DFT results

According to GGA-PBEsol, GeZrO3 in R3m, no. 160 has a volume of 14 Å³/atom. According to MACE-MPA-0 (machine-learned potential), SnPt2GeO2 in Pc, no. 7 (1 + 1 superlattice) has a volume of 16 Å³/atom. At the GGA-PBEsol level, Al2MnGe in P63/mmc, no. 194 shows a volume of 14 Å³/atom. According to r2SCAN meta-GGA, ZrPdPtGe2 in I-4m2 has a volume of 17 Å³/atom. At the PET-OMAD-S (machine-learned potential) level, AuAgRb2C4 in P-4m2, no. 115 (2 + 2 superlattice) shows a volume of 26 Å³/atom. According to GGA-PBEsol, RuNbO4 in Pmn21, no. 31 (2 + 2 superlattice) has a volume of 11 Å³/atom. At the r2SCAN meta-GGA level, TiMg2GeO6 in C2/m, no. 12 (1 + 1 superlattice) shows a volume of 9 Å³/atom. According to LC-ωPBE, Cu2NaKSe2 in P-3m1, no. 164 has a volume of 22 Å³/atom. According to r2SCAN meta-GGA, chalcopyrite copper indium diselenide in I-42d, no. 122 has a volume of 25 Å³/atom. In the lab, it shows a volume of 24.24 Å³/atom (diffraction). At the PET-OMat-S (machine-learned potential) level, InAlCu2V2 in P4/nmm, no. 129 (2 + 2 superlattice) shows a volume of 15 Å³/atom. According to r2SCAN meta-GGA, Nb2LuYO8 in P-1, no. 2 (2 + 2 superlattice) has a volume of 12 Å³/atom. At the SevenNet-l3i5 (machine-learned potential) level, Cd2NiCo2CuFe2 in P-4m2, no. 115 (remark: doubtful: it relaxed to a cell whose proportions differ from the given one's by over 8%) shows a volume of 14 Å³/atom.